DFT results

ScZn12 (space group I4/mmm) by r2SCAN => volume 15 Å³/atom; vs observed: volume = 15.36 Å³/atom (diffraction)
C9H7ClF3NO4S (space group P-1) by r2SCAN+rVV10 => electron mass (at 17° from a) 1.9 m_e, electron mass (at 17° from the normal to the ac plane) 5.4 m_e, electron mass (at 4° from the normal to the ab plane) 32 m_e
MgCu4Zn (space group F-43m) by r2SCAN => electrons per atom (filled shells, Cu 3d) 9.8, band centre from the Fermi level (filled shells, Cu 3d) -3.19 eV, electrons per atom (filled shells, Zn 3d) 10, band centre from the Fermi level (filled shells, Zn 3d) -7.50 eV
C5H9CuNO5 (space group P-1) by r2SCAN+rVV10 => field gradient Vzz (N) -7.08 ×10²¹ V/m², field gradient's asymmetry (N) 0.10, quadrupole coupling size (N) 3.50 MHz, highest NQR line (N) 2.72 MHz, field gradient Vzz (Cu) -17.1 ×10²¹ V/m², field gradient's asymmetry (Cu) 0.01